Calculated properties

We ran PBEsol on Cd4Zn3S5Te2 [R3m] (+1% biaxial strain in the (0001) plane) and found that its cell volume per atom is 25.0 A^3/atom.
We ran HSE06 on CoPt5 [P-62m] and found that its cell volume per atom is 14.9 A^3/atom.
We ran r2SCAN on K2FeGeTe4 [I-42m] and found that its cell volume per atom is 32.9 A^3/atom.
When Ti₂C (dititanium carbide) [P3̄m1] is calculated with optB88-vdW, the cell volume per atom is 13.2 A^3/atom.
When zinc-blende cadmium(II) selenide (ε_[110] = -1.5%, uniaxial) is calculated with r2SCAN, the cell volume per atom is 28.7 A^3/atom. Experiment gives unstrained CdSe (P63mc) a volume of 28.05 Å³/atom (diffraction).
We ran HSEsol+SOC on NiSi (nickel monosilicide) [P4/nmm] and found that its cell volume per atom is 11.1 A^3/atom. As measured, NiSi (Pnma) has a volume of 12.10 Å³/atom (diffraction).
When beta-elemental tin (ε_[100] = +1.5%, uniaxial) is calculated with PBEsol, the cell volume per atom is 26.9 A^3/atom. Experimentally, unstrained Sn (I41/amd) has a volume of 27.06 Å³/atom (298 K, diffraction).
When Al3GaS4F4 [P3m1] is calculated with rVV10, the cell volume per atom is 19.3 A^3/atom.
We ran LDA on LaMo₂Si₂N [I4/mmm] and found that its cell volume per atom is 16.2 A^3/atom.
We ran optB88-vdW on NiAs-type titanium monoarsenide (under an applied pressure of 8 GPa) and found that its cell volume per atom is 16.8 A^3/atom.
We ran rev-vdW-DF2 on WMoS3Se [P3m1] (+2.4% uniaxial strain along [0001]) and found that its cell volume per atom is 19.0 A^3/atom.
We ran PBEsol on Ta₃Sb₂ (tantalum antimonide) [R3̄m] and found that its cell volume per atom is 20.7 A^3/atom.
When Sm₂O₂S (samarium oxysulfide) [P3̄m1] is calculated with MACE-MPA-0 (machine-learned potential), the cell volume per atom is 18.0 A^3/atom. In experiments on it, the volume is 17.64 Å³/atom (diffraction).
When Ag₂CdPbO₄ (silver cadmium lead oxide) [I4̄2m] is calculated with PBEsol, the cell volume per atom is 16.7 A^3/atom.
We ran rVV10 on 1T-niobium(IV) selenide and found that its cell volume per atom is 22.7 A^3/atom. When NbSe2 (P-6m2) is measured, the volume is 22.24 Å³/atom (diffraction).
When Pb₂GaNbO₆ (lead gallium niobium oxide) [P4/mmm] is calculated with r2SCAN+rVV10, the cell volume per atom is 12.5 A^3/atom.